First-principles data

Within N12-SX, B3 AlSb is found to have a calculated smallest direct gap of 2.418 eV. When AlSb (F-43m) is measured, the smallest direct gap is 2.3 eV (zincblende, 295 K, critical point E0, electroreflectance).
Within AM05, AgLuZn (No. 189) (remark: doubtful: it includes the strain energy of another functional's geometry) is found to have a formation enthalpy of -0.30 eV/atom.
Within GGA-PBEsol, NbNi₂Zn₃ (No. 123) is found to have a N(E) within ~0.2 eV of EF of 0.508 states/eV per atom, a free-carrier plasma energy averaged over all directions of 5.172 eV, a ħω_p,ab of 5.458 eV, a Drude plasma frequency for light polarized along c of 4.548 eV, a (ρλ)_avg over directions of 10.04 10⁻¹⁶ Ω m² and an in-plane ρλ product of 8.756 10⁻¹⁶ Ω m².
Within MS2, CuLi (No. 221) (in the unit cell of PdLi) is found to have a N(E) within ~0.2 eV of EF of 0.302 states/eV per atom and a mean Fermi speed of 9.243 10⁵ m/s.
Within GGA-PBEsol, FePtRhV (No. 47) (+1% uniaxial deformation along [001], cell otherwise fixed) (remark: doubtful) is found to have a calculated band gap of 0.00 eV.
MgHgTe2 (I-42d) (at 2 GPa) was studied in DD-RSH-CAM, where its calculated smallest direct gap equals 1.936 eV.
Ga₂GeRh₂ (No. 164) was studied in MACE-MPA-0 (machine-learned potential) (remark: without LO-TO splitting), where its highest Γ-point phonon frequency equals 217 1/cm.
Within LDA, BiMg₂N (No. 166) is found to have a formation enthalpy of -0.82 eV/atom.
Within SOGGA, ordered Sc₀.₄In₀.₄Al₀.₂N (No. 166) (remark: without LO-TO splitting) is found to have a highest Γ-point phonon frequency of 662 1/cm.
LiAgAl2Se3Te (P1) was studied in vdW-DF-cx, where its atomic volume equals 25.6 Å³/atom.
PbRaSe₂ (No. 166) was studied in GGA-PBEsol, where its atomic volume equals 33.2 Å³/atom.
Within GGA-PBEsol, CCdN₂ (No. 166) is found to have an atomic volume of 13.0 Å³/atom. When it is measured, the volume is 13.10 Å³/atom (diffraction).
CuHfRuSi₂ (No. 119) was studied in HSE06 (remark: without LO-TO splitting), where its highest Γ-point phonon frequency equals 529 1/cm.
Within r2SCAN+rVV10, ordered BeSn₀.₅Si₀.₅As₂ (No. 82) (biaxial ε∥ = +1.6%, (110) plane) is found to have an E_strain of 5.597 meV atom⁻¹ and a mean in-plane stress σ∥ (positive = tensile) of 2.693 GPa.
ordered GaP₀.₅As₀.₃₇₅Sb₀.₁₂₅ (No. 156) was studied in GGA-PBEsol, where its atomic volume equals 22.0 Å³/atom.
Within r²SCAN, Cd₂MnS₃ (No. 186) (remark: not the ground state) is found to have a lowest optical phonon frequency at Γ (imaginary shown as negative) of 26.54 1/cm.